Calculated properties

crystal; symmetry; system; measured; functional; result
wurtzite ZnS; P63mc; +1.6% uniaxial strain along [11-20]; unstrained ZnS (P63mc): volume = 19.81 Å³/atom (diffraction); PBEsol; mean atomic volume 19 Å³/atom
monoclinic WTaTiSi6; No. 3; +3% axial strain in the [001] direction; -; r2SCAN; "electronic DOS in a window of about ±0.2 eV centered on the Fermi energy 0.324 states/eV per atom; ΔE vs. the undeformed cell 13.19 meV/atom; stress along the uniaxial loading direction (positive for tension) 9.907 GPa"